Calculated properties

MoIr5 (Amm2) by DFT-r2SCAN → unit-cell edge length a 4.388 Å, length of lattice vector b 8.270 Å, c lattice constant 4.774 Å, mass per unit volume 20.26 g/cm^3, mean nearest-neighbour distance 2.707 Å, average distance between Mo and its 12 nearest neighbours 2.739 Å
tetragonal MgCdZn2O4 (100) surface (No. 119), 11.1 Å thin film by r²SCAN+D3(BJ) → calculated band gap 1.09 eV
Mg2VRh5B2 (P4/mbm), neutral Rh vacancy (14-fold site), 40-atom cell by DFT-r2SCAN (remark: doubtful: a label or description may not fit the structure that was computed) → average DOS within approximately ±0.4 eV of the Fermi level 0.361 states/eV per atom, spin polarisation near the Fermi level 27.19 %, net spin magnetic moment per cell 3.622 μB, max. atomic spin moment ms 1.129 μB
trigonal Co2Ni2Cu (No. 164) by DFT-PBEsol (remark: without LO-TO splitting) → top zone-centre optical mode 316 cm^-1
triclinic Li2AlGaTe2Se2 (No. 1) by DFT-r2SCAN (remark: doubtful) → conduction-band effective mass 0.35 m₀
trigonal NbMo2CrN4 (No. 156), substitutional F on the N site (next to 6 Mo), 1 in every 16 substituted by DFT-r2SCAN → average DOS within approximately ±0.4 eV of the Fermi level 0.552 states/eV per atom
tetragonal Cs3CdH5 (No. 140), neutral vacant H site (6-fold site), 36-atom supercell by DFT-HSE06 → mean radial displacement of the defect's first coordination shell (positive outward) 0.091 Å, maximum host-atom displacement 0.104 Å
HfZr3N (Pm-3m) by MACE-MPA-0 (machine-learned potential) → incompressibility 134 GPa
cubic SrY2O4 (No. 227), substitutional Ca on the Y site, 1 in every 8 substituted by DFT-HSE06 → calculated largest eigenvalue gap in the neighborhood of the Fermi level 4.837 eV, calculated energy separation between the highest filled and lowest empty states 0.000 eV, net spin magnetic moment per cell 1 μB, max. atomic spin moment ms 0.159 μB [expt.: undoped SrY2O4 (Pnma): band gap = 6.1 eV (vacuum-ultraviolet reflectance)]
tetragonal ZrRhAg2 (100) surface (No. 139), 5.7 Å thin film by DFT-PBEsol → surface energy per unit area 2.04 J m⁻²
full-Heusler Co2FeAl, substitutional Pb on the Co site, 1 in every 16 substituted by DFT-r2SCAN → average DOS within approximately ±0.4 eV of the Fermi level 0.274 states/eV per atom, spin polarisation near the Fermi level 11.13 %, max. atomic spin moment ms 3.080 μB
monoclinic KTeOF3 (No. 4), substitutional Bi on the Te site, 1 in every 4 substituted by DFT-HSE06 → calculated energy separation between the highest filled and lowest empty states 3.140 eV, net spin magnetic moment per cell 1 μB, max. atomic spin moment ms 0.898 μB